Task: estimate the r2SCAN+D3(BJ)-ATM result for ThSb (Pm-3m).
Answer: mean atomic volume 28 A^3/atom
Experimentally, ThSb (Fm-3m) has a volume of 31.52 Å³/atom (diffraction).

Task: estimate the MACE-MPA-0 (machine-learned potential) result for Ba2MnCdO4 (P4/mmm) (-1.2% biaxial strain in the (001) plane).
Answer: mean atomic volume 19 A^3/atom

Q: What does DFT-PBE give for orthorhombic GaSnCu6 (Pmm2)?
A: The mean atomic volume is 14 A^3/atom.

Q: What does DFT (r2SCAN) give for trigonal ZnHgSTe (P3m1) (+1.5% biaxial strain in the (0001) plane)?
A: The mean atomic volume is 28 A^3/atom.

Q: What does EAM (force field) give for gamma-titanium monoaluminide (P4/mmm)?
A: The mean atomic volume is 17 A^3/atom.

Task: estimate the PET-OMAD-S (machine-learned potential) result for monoclinic ZrSi5N8 (Pm) (+3% biaxial strain in the (010) plane).
Answer: mean atomic volume 12 A^3/atom

Task: estimate the MACE-MPA-0 (machine-learned potential) result for ZrWTi2C4 (R-3m) (-3% biaxial strain in the (0001) plane).
Answer: mean atomic volume 11 A^3/atom

Q: What does DFT-PBE give for trigonal Zn3Cd5S7Se (P3m1)?
A: The mean atomic volume is 24 A^3/atom.

Q: What does DFT-PBEsol give for trigonal GaB5P6 (P31m)?
A: The mean atomic volume is 13 A^3/atom.

Q: What does DFT-PBEsol give for orthorhombic Re4Y2SiGeC2 (Amm2) (-2.4% biaxial strain in the (001) plane)?
A: The mean atomic volume is 15 A^3/atom.

Task: estimate the SevenNet-l3i5 (machine-learned potential) result for tetragonal InMg2PO2 (I4/mmm).
Answer: mean atomic volume 15 A^3/atom

Q: What does PBE+D4 give for cuprite red copper oxide (+4.5% uniaxial strain along [110])?
A: The mean atomic volume is 13 A^3/atom.
As measured, unstrained Cu2O (Pn-3m) has a volume of 12.96 Å³/atom (diffraction).

Q: What does DFT-PBEsol give for orthorhombic SnIn3Ag3Sb (Pmm2) (-2.4% uniaxial strain along [010])?
A: The mean atomic volume is 23 A^3/atom.

Q: What does DFT (LDA) give for tetragonal ZnCu2GeTe4 (I-42m)?
A: The mean atomic volume is 26 A^3/atom.

Q: What does DFT-PBEsol give for rhombohedral CoRuSi2Sb2 (R3m) (+0.5% biaxial strain in the (0001) plane)?
A: The mean atomic volume is 17 A^3/atom.

Q: What does Stillinger-Weber (force field) give for rhombohedral Cd7S5Se2 (R3m) (-3% biaxial strain in the (0001) plane)?
A: The mean atomic volume is 24 A^3/atom.

Q: What does MACE-MPA-0 (machine-learned potential) give for MnFeB8 (P2/m)?
A: The mean atomic volume is 7 A^3/atom.

Task: estimate the PET-MAD-S 1.6 (machine-learned potential) result for orthorhombic AlInPAs (Pmm2).
Answer: mean atomic volume 24 A^3/atom

Task: estimate the DFT-PBEsol result for monoclinic PdRuSi2 (P21).
Answer: mean atomic volume 13 A^3/atom

Task: estimate the r2SCAN+D3(BJ) result for tetragonal dihydrogen monoxide (H2O) (P42nm) (+1.2% uniaxial strain along [001]) (remark: doubtful).
Answer: mean atomic volume 6 A^3/atom
In the lab, unstrained H2O (R-3) shows a volume of 8.32 Å³/atom (diffraction).

Task: estimate the GFN1-xTB (tight binding) result for tetragonal In3PAs2 (I-4m2) (+1.5% biaxial strain in the (001) plane).
Answer: mean atomic volume 28 A^3/atom

Q: What does PET-MAD-S 1.6 (machine-learned potential) give for HgZnSe2 (R3m) (+2.4% biaxial strain in the (11-20) plane)?
A: The mean atomic volume is 27 A^3/atom.

Q: What does SevenNet-l3i5 (machine-learned potential) give for ZrTiO4 (P21/m)?
A: The mean atomic volume is 11 A^3/atom.

Task: estimate the DFT-PBE result for SiSn (P-3m1).
Answer: mean atomic volume 27 A^3/atom